Calculated properties

r²SCAN predicts that Al5AsSb4 (R3m) (at 0.5 GPa) has an average volume per atom of 27.9 Å^3/atom. LDA predicts that Ca2Rh3Sb (R-3m) has an average volume per atom of 18.2 Å^3/atom. r²SCAN predicts that FeGeF6 (R-3) has an average volume per atom of 12.1 Å^3/atom. PBEsol predicts that Cs2Rb2AuBr3 (Cmmm) has an average volume per atom of 43.4 Å^3/atom. PBEsol predicts that Hf2ScN (P63/mmc) (-2.4% uniaxial strain along [11-20]) has an average volume per atom of 17.0 Å^3/atom. PBEsol predicts that Sr2STe (R-3m) has an average volume per atom of 31.2 Å^3/atom. MACE-MPA-0+D3(BJ) (machine-learned potential) predicts that Ga4GeAs2Se (I-42m) has an average volume per atom of 23.2 Å^3/atom. TM gives B2 RuAl an average volume per atom of 13.2 Å^3/atom. Experimentally, RuAl (Pm-3m) has a volume of 13.39 Å³/atom (diffraction). HSE06 gives BaSrCa2O2S2 (P3m1) an average volume per atom of 24.6 Å^3/atom. r²SCAN predicts that Ni3AuSn2 (P6/mmm) has an average volume per atom of 16.6 Å^3/atom. HISS+SOC predicts that SrAg (R-3m) has an average volume per atom of 37.9 Å^3/atom. When SrAg (Pnma) is measured, the volume is 31.64 Å³/atom (diffraction). MS1 gives L12 TiPd3 an average volume per atom of 14.6 Å^3/atom. In the lab, it shows a volume of 13.94 Å³/atom (diffraction). PBEsol+D3(BJ) predicts that HgGaAlTe3Se (P1) has an average volume per atom of 28.3 Å^3/atom. LDA predicts that YV2Ga2 (I4/mmm) (pressurized to 20 GPa) has an average volume per atom of 14.6 Å^3/atom. PBEsol+D3 predicts that AlTe (R-3m) has an average volume per atom of 29.9 Å^3/atom. r²SCAN predicts that BaPtH4 (Immm) has an average volume per atom of 14.2 Å^3/atom. r²SCAN predicts that Ru2AlSi2 (P-3m1) has an average volume per atom of 14.3 Å^3/atom. HSE06 predicts that Sn3Ge4C3 (Cm) has an average volume per atom of 17.7 Å^3/atom. AM05 predicts that half-Heusler ZrIrAs (F-43m) has an average volume per atom of 18.7 Å^3/atom. r²SCAN gives Si2CN4 (Aea2) (-0.5% biaxial strain in the (001) plane) an average volume per atom of 13.1 Å^3/atom. PET-OMAD-S (machine-learned potential) predicts that ZrAuGe (P-6m2) has an average volume per atom of 18.0 Å^3/atom. PBEsol gives C16 NiZr2 (I4/mcm) an average volume per atom of 17.7 Å^3/atom. Experiment gives it a volume of 18.32 Å³/atom (diffraction). LDA predicts that SrZrO3 (R3c) has an average volume per atom of 13.4 Å^3/atom. In experiments on SrZrO3 (Pnma), the volume is 13.79 Å³/atom (diffraction). PBEsol gives AlB3P4 (R3m) an average volume per atom of 13.4 Å^3/atom. LDA gives wurtzite BP (P63mc) (+0.8% uniaxial strain along [11-20]) an average volume per atom of 11.4 Å^3/atom. Experiment gives unstrained BP (F-43m) a volume of 11.77 Å³/atom (diffraction). SevenNet-0 (machine-learned potential) predicts that Pd3NaAg2O6 (P2/m) has an average volume per atom of 14.1 Å^3/atom. r²SCAN predicts that YAg4Ga (F-43m) has an average volume per atom of 19.4 Å^3/atom. r²SCAN predicts that In2Ga3NAs4 (R3m) has an average volume per atom of 22.3 Å^3/atom. PET-OMAD-S (machine-learned potential) predicts that BeAg2SnTe3Se (P1) has an average volume per atom of 27.9 Å^3/atom. PET-OMat-S (machine-learned potential) gives YAuAgMg (F-43m) an average volume per atom of 21.1 Å^3/atom. rSCAN gives fluorite-type LuH2 an average volume per atom of 10.4 Å^3/atom. Experiment gives LuH2 (Fm-3m) a volume of 10.62 Å³/atom (diffraction). PET-OMAD-S (machine-learned potential) predicts that YCo2Ge2 (I4/mmm) has an average volume per atom of 15.2 Å^3/atom.